C10H8N2S2 (C2221): calculated and measured properties

Volume: expt.: 11.14 Å³/atom (120 K, diffraction) | calculated: r2SCAN+rVV10 10.7 Å³/atom